First-principles data

Formula & Space group & Method & Formation energy [eV per atom] & experiment \\
\hline
TlV5S8 & Cm & r2SCAN & -1.17 & - \\
CeO & Fm-3m & r2SCAN+U & -3.17 & - \\
Bi$_{10}$O$_{24}$Se$_3$ & No. 5 & r2SCAN & -1.18 & - \\
Ge$_4$Sb$_2$Te$_7$ & No. 166 & r2SCAN+rVV10 & -0.07 & formation enthalpy -134.9 kJ/mol (layered tetradymite-like, 298 K, silver-saturated, extrapolated from 455-505 K, EMF of galvanic cells) \\
BaY2O4 & Cmcm & r2SCAN & -3.54 & - \\
MnTiO3 & R3c & r2SCAN+U & -2.80 & MnTiO3 (hexagonal, R-3): formation enthalpy -1359 kJ/mol (298 K) \\
monticellite (CaMgO$_4$Si) & No. 62 & r2SCAN & -3.22 & formation enthalpy -2261.9 kJ/mol (298 K) \\
SrSbF5 & P21/c & r2SCAN & -3.21 & - \\
ErNaO$_2$ & No. 15 & r2SCAN & -3.12 & - \\
S$_2$SbSc$_4$ & No. 63 & r2SCAN & -1.58 & - \\
AsCa$_2$I & No. 166 & r2SCAN+rVV10 & -1.65 & - \\
Cs$_2$O$_3$Zr & No. 63 & r2SCAN & -2.67 & - \\
iron pyrite (FeS$_2$) & - & r2SCAN & -0.51 & formation enthalpy -178.2 kJ/mol (pyrite, 298.15 K) \\
N$_7$P$_4$Rb & No. 62 & r2SCAN & -0.64 & - \\
Cs2Pt3S4 & Fmmm & r2SCAN+rVV10 & -0.88 & - \\
CoMgO$_{12}$P$_4$ & No. 15 & r2SCAN+U & -2.46 & - \\
Na2Mg(CO3)2 & R-3 & r2SCAN & -2.04 & - \\
CdCr$_2$S$_4$ thiospinel & - & r2SCAN & -1.01 & - \\
O$_6$PdPt$_2$Zn & No. 65 & r2SCAN & -0.86 & - \\
tetragonal P$_2$Zn & - & r2SCAN & -0.33 & formation enthalpy -101.7 kJ/mol (tetragonal, 298 K) \\
PSc$_3$ & No. 62 & r2SCAN & -0.89 & - \\
AgFeF4 & Cmcm & r2SCAN+U & -2.16 & - \\
MnSc2O4 & Fd-3m & r2SCAN+U & -3.38 & - \\
NbO$_6$ScSn & No. 102 & r2SCAN & -2.82 & - \\
MoN$_3$Y & No. 15 & r2SCAN & -1.12 & - \\
β-Na$_2$S$_2$ & No. 194 & r2SCAN & -1.01 & formation enthalpy -398 kJ/mol (powder, 298.15 K, experimental value quoted from the National Bureau of Standards tables) \\
salesite (CuHIO$_4$) & - & r2SCAN+rVV10 & -0.65 & - \\
GeO$_4$Ti & No. 119 & r2SCAN & -2.52 & - \\
CoO$_8$SbSr$_4$ & No. 65 & r2SCAN+U & -2.55 & - \\
Au$_3$BiO$_6$ & No. 12 & r2SCAN & -0.46 & - \\
MgO$_4$Se & No. 62 & r2SCAN & -1.56 & MgO4Se (phase not stated): formation enthalpy -968.51 kJ/mol (298 K) \\
F$_2$MgO$_6$S$_2$ & No. 147 & r2SCAN+rVV10 & -2.01 & - \\